Simulation summary

[HSE06+BSE] Pb3Sb2O8 (space group C2/m, #12), +3% isotropic strain within the (001) plane: lowest direct exciton binding energy = 0.376 eV, E_X (lowest bright state) = 2.914 eV, n(589 nm) with excitonic effects = 2.556
[r2SCAN+rVV10] WSe2 (space group P-6m2), at 8 GPa: volume = 20 A^3/atom [lab value: WSe2 (P63/mmc) at ambient pressure: volume 20.26 Å³/atom (diffraction)]
[PET-OMat-S (machine-learned potential)] tungsten indium carbide W2In2C (space group P6_3/mmc, #194): formation energy from the elements = 0.1 eV atom⁻¹
[PET-OMat-S (machine-learned potential)] OsNi4 intermetallic (space group Immm, #71) (remark: without LO-TO splitting): highest Γ-point phonon frequency = 264 cm^-1